First-principles data

Na3VB6O13 (P212121), on the r2SCAN structure; HSE06 hybrid DFT (remark: it relaxed far from the starting structure); theoretical VBM–CBM gap: 5.17 eV
KEuPSe4 (P21/m); vdW-DF-cx; average volume per atom: 28.1 Å3/atom; vs experimental value: volume = 29.30 Å³/atom (173 K, diffraction)
alpha-BiB3O6 (C2); DFT-LDA (remark: of the electrons alone, at long wavelengths); index of refraction (n): 1.93; n_max − n_min: 0.185; vs experimental value: refractive index = 1.7854 (single crystal, middle principal value)
NaInSe2 (R-3m); revPBE+D3; cell length a: 3.963 Å; cell length c: 20.494 Å; vs experimental value: a = 3.972, c = 20.89 Å (powder, X-ray diffraction)